DFT results

According to MACE-MPA-0 (machine-learned potential), Pr$_{2}$MgSnO$_{6}$ [P4/mmm] (remark: without LO-TO splitting) has a highest zone-center phonon of 804 cm⁻¹. Measurements on Pr2MgSnO6 (P21/c) find a highest zone-centre phonon of 660.1 cm⁻¹ (polycrystal, 295 K, Raman).
At the PBEsol level, CsCl-type RuGa (remark: without LO-TO splitting) shows a highest zone-center phonon of 223 cm⁻¹.
According to PET-OMat-S+D3(BJ) (machine-learned potential), Ga$_{2}$TeSe [R3m] (remark: without LO-TO splitting) has a highest zone-center phonon of 284 cm⁻¹.
At the PET-MAD-S 1.6 (machine-learned potential) level, Li$_{2}$NbBiO$_{6}$ [R$\bar{3}$] (-3% (11$\bar{2}$0) biaxial strain) (remark: without LO-TO splitting) shows a highest zone-center phonon of 826 cm⁻¹.
At the PBE level, PbSb2O6-type SrSb2O6 [P-31m] (remark: without LO-TO splitting) shows a highest zone-center phonon of 629 cm⁻¹.
According to rVV10, NiCu2Al [F-43m] (at 3 GPa) (remark: without LO-TO splitting) has a highest zone-center phonon of 307 cm⁻¹.
According to r²SCAN, ScAlO$_{3}$ (scandium aluminate) [R$\bar{3}$c] (remark: without LO-TO splitting) has a highest zone-center phonon of 771 cm⁻¹.
At the PBEsol level, TiIrSi$_{2}$ [Pmmm] (remark: without LO-TO splitting) shows a highest zone-center phonon of 404 cm⁻¹.
At the PET-OMat-S (machine-learned potential) level, RuCu$_{2}$ [Fm$\bar{3}$m] (remark: without LO-TO splitting) shows a highest zone-center phonon of 210 cm⁻¹.
At the PBE level, SrZrO3 [Pm-3m] (on the lattice of BaZrO3) (remark: without LO-TO splitting) shows a highest zone-center phonon of 481 cm⁻¹.
According to MACE-MPA-0 (machine-learned potential), CdMgSSe [P3m1] (remark: without LO-TO splitting) has a highest zone-center phonon of 278 cm⁻¹.
At the rVV10 level, HfSnS2Se2 [P3m1] (-2.25% uniaxial strain along [11-20]) (remark: without LO-TO splitting) shows a highest zone-center phonon of 312 cm⁻¹.
At the PET-OMat-S (machine-learned potential) level, Cd$_{5}$Hg$_{2}$S$_{7}$ [R3m] (remark: without LO-TO splitting) shows a highest zone-center phonon of 280 cm⁻¹.
At the PET-OMat-S (machine-learned potential) level, LaBC [I4mm] (remark: without LO-TO splitting) shows a highest zone-center phonon of 1420 cm⁻¹.
According to GFN1-xTB (tight binding), Ga$_{3}$AlAs$_{4}$ [P$\bar{4}$m2] (ε$_{biax}$ = +2% in the (001) plane, all other strains zero) (remark: without LO-TO splitting) has a highest zone-center phonon of 315 cm⁻¹.
At the PET-OMAD-S (machine-learned potential) level, a sheet of Hg2PBr (remark: without LO-TO splitting) shows a highest zone-center phonon of 289 cm⁻¹.
According to GFN1-xTB (tight binding), In$_{2}$AlP$_{2}$As [I$\bar{4}$m2] (remark: without LO-TO splitting) has a highest zone-center phonon of 364 cm⁻¹.
At the GFN1-xTB (tight binding) level, SnSi3 [P-4m2] (remark: without LO-TO splitting) shows a highest zone-center phonon of 455 cm⁻¹.
At the MACE-MPA-0 (machine-learned potential) level, ordered MgTe$_{0.25}$S$_{0.25}$Se$_{0.5}$ [No. 6] (remark: without LO-TO splitting) shows a highest zone-center phonon of 295 cm⁻¹.
At the PET-OMat-S (machine-learned potential) level, MnFePd$_{3}$Ni$_{3}$ [P$\bar{4}$m2] (remark: without LO-TO splitting) shows a highest zone-center phonon of 251 cm⁻¹.
At the MACE-MPA-0 (machine-learned potential) level, ZnTeO4 [Pnma] (remark: without LO-TO splitting) shows a highest zone-center phonon of 769 cm⁻¹.
At the PBEsol level, SnGe$_{11}$ [P3m1] (remark: without LO-TO splitting) shows a highest zone-center phonon of 278 cm⁻¹.
At the LDA level, Ni (nickel) [P6$_{3}$/mmc] (remark: without LO-TO splitting) shows a highest zone-center phonon of 324 cm⁻¹.
According to SevenNet-0 (machine-learned potential), RbAg$_{2}$I$_{3}$ [Cmcm] (remark: without LO-TO splitting) has a highest zone-center phonon of 123 cm⁻¹.